Computed values

We ran LAK on a Lu dopant on a Sr site in SrCu₂O₂ (Fddd) (site fraction 1/6) (remark: doubtful: it includes the strain energy of another functional's geometry) and found that its substitution energy E_sub is 0.68 eV. When a CoPdGeSi(110) slab (P4mm) (4.6-Å-thick slab) is calculated with PBE, the average DOS within approximately ±0.2 eV of the Fermi level is 0.857 states/eV per atom. We ran BLYP on the (100) surface of Sc5InN6 (C2/m) (6.8 Å film) and found that its ionization potential is 3.52 eV. We ran GFN1-xTB (tight binding) on an Al dopant on a Ge site (next to 1 Ge and 3 Si) in ordered Ge₁.₅Si₁.₅C (P3m1) (site fraction 1/12) and found that its average DOS within approximately ±0.4 eV of the Fermi level is 0.249 states/eV per atom. When Ta₆NbSbN₈O₈ (P1) is calculated with LAK (remark: doubtful), the hole effective mass mh* harmonically averaged over directions is 2.306 m₀. We ran PBE on Hf2Zr3C2N3 (Immm) (remark: doubtful: it includes the strain energy of another functional's geometry) and found that its formation enthalpy is -1.61 eV/atom. We ran PBE on the (001) surface of γ-LiFeO2 (I41/amd) (8.4 Å film) (remark: not the ground state) and found that its total magnetic moment per atom is 0.96 μB/atom. When phenacite-type trigermanium tetranitride is calculated with r2SCAN (remark: doubtful: it includes the strain energy of another functional's geometry), the formation enthalpy is -0.17 eV/atom. Experiment gives Ge3N4 (phase not stated) a formation enthalpy of -61.9 kJ/mol (298 K). When Nb6GaGe (Pm-3) is calculated with r2SCAN, the density ρ is 8.497 g/cm³, the ⟨dNN⟩ is 2.624 Å, the unit cell dimension a is 5.152 Å, the average distance d_avg from Ge to the 12 nearest atoms is 2.872 Å and the average distance d_avg from Ga to the 12 nearest atoms is 2.889 Å. We ran HSE06+D3(BJ) on an In₃PSb₂(010) slab (Imm2) (6.7-Å-thick slab) and found that its calculated minimum direct band gap is 1.353 eV. We ran PBE on a Si₃C(112̄0) slab (P3m1) (5.1-Å-thick slab) and found that its surface energy is 0.90 J/m^2. When ordered Cd₀.₇₅Zn₀.₂₅S (P3m1) is calculated with HSE06@PBE, the calculated largest Eg near the Fermi energy is 2.235 eV and the calculated ε(lowest unoccupied) − ε(highest occupied) is 2.235 eV. We ran PBEsol on a TiWO₅(100) slab (Pmn2₁) (3.8-Å-thick slab) and found that its calculated band gap Eg is 2.64 eV. When HfWO₄ (P4/mmm) is calculated with LDA, the average DOS within approximately ±0.4 eV of the Fermi level is 0.609 states/eV per atom. We ran PBE on a neutral Fe-on-Al antisite in L12 AlFe3 (Pm-3m) (32-atom cell, Fe-rich) (remark: doubtful: it includes the strain energy of another functional's geometry) and found that its E_f is 0.89 eV. When a Te dopant on a Se site (next to 1 Hg and 3 Mg) in ordered Mg₀.₅Hg₀.₅Se (R3m) (site fraction 1/14) is calculated with SCAN, the calculated largest Eg near the Fermi energy is 0.438 eV and the calculated ε(lowest unoccupied) − ε(highest occupied) is 0.438 eV. We ran HSE06@PBE on a tetragonal platinous sulfide(101) slab (12.1-Å-thick slab) and found that its calculated minimum direct band gap is 1.592 eV. When bulk PtS (P42/mmc) is measured, the optical gap is 0.8 eV (300 K, direct). We ran PET-OMAD-S (machine-learned potential) on a FeTeSe(100) slab (Pmn2₁) (5.6-Å-thick slab) and found that its surface energy is 1.11 J/m^2. We ran PET-MAD-S 1.6+D3(BJ) (machine-learned potential) on β-Si3N4 (P63/m) and found that its volume is 10.3 A^3/atom. In the lab, Si3N4 (P63/m) shows a volume of 10.39 Å³/atom (200 K, diffraction). When an ultrathin sheet of SnPtS₂Se₂ (P2/m) (2 ML) is calculated with r2SCAN+rVV10 (remark: doubtful), the hole effective mass mh* harmonically averaged over directions is 0.892 m₀. We ran r2SCAN on PdSn₄ (Ccce) and found that its average DOS within approximately ±0.2 eV of the Fermi level is 0.319 states/eV per atom. When HfSnSi2O8 (Cm) is calculated with LDA (remark: doubtful: it includes the strain energy of another functional's geometry), the formation enthalpy is -2.90 eV/atom. We ran LDA on CuInSnO4 (Imma) and found that its volume is 12.4 A^3/atom. When Hf₃ZrSi₄S₄ (I4mm) is calculated with PET-MAD-S 1.6+D3(BJ) (machine-learned potential), the isotropic shear modulus μ (Hill approximation) is 91.92 GPa, the E_VRH is 225.0 GPa, the frequency of the highest optical mode at Γ in the computed cell is 400.7 1/cm, the mixing enthalpy with respect to P4/nmm ZrSiS and P4/nmm HfSiS is -0.967 meV per atom, the polycrystalline Poisson's ratio ν (Hill average) is 0.224 and the aggregate compressional wave velocity VP is 5.947 km/s. We ran PBE on Cd3SSeTe (Imm2) and found that its formation enthalpy is -0.56 eV/atom. We ran PBE on a CuPt-ordered Ga₀.₅Al₀.₅As(112̄0) slab (12.0-Å-thick slab) (remark: doubtful: it includes the strain energy of another functional's geometry) and found that its surface energy is 0.68 J/m^2. When a Hf dopant on an Y site in YRu₂Si₂ (I4/mmm) (site fraction 1/5) is calculated with LAK, the average DOS within approximately ±0.4 eV of the Fermi level is 0.436 states/eV per atom. When a Heusler TiFe₂Sn(110) slab (Fm3̄m) (6.3-Å-thick slab) is calculated with PBEsol, the ⟨dNN⟩ is 2.529 Å, the film thickness (nucleus to nucleus) is 4.802 Å and the minimum interatomic distance is 2.482 Å. When a thallium gallium ditelluride(101) slab (I4/mcm) (7.9-Å-thick slab) is calculated with PBEsol, the ionization potential is 4.77 eV. We ran LDA on a S dopant on a P site (next to 6 Ru and 3 Sc) in ScRuP (P6̄2m) (x_S = 16.7%) and found that its average DOS within approximately ±0.4 eV of the Fermi level is 0.436 states/eV per atom. We ran PBEsol on a neutral Na vacancy in NaReO4 (C2/c) (24-atom cell, from the pure elements) (remark: doubtful: it relaxed to a cell whose proportions differ from the given one's by over 8%) and found that its E_f is 5.66 eV. We ran PBE on the (010) surface of WNbO4 (Cmmm) (10.6 Å film) and found that its surface energy is 1.11 J/m^2.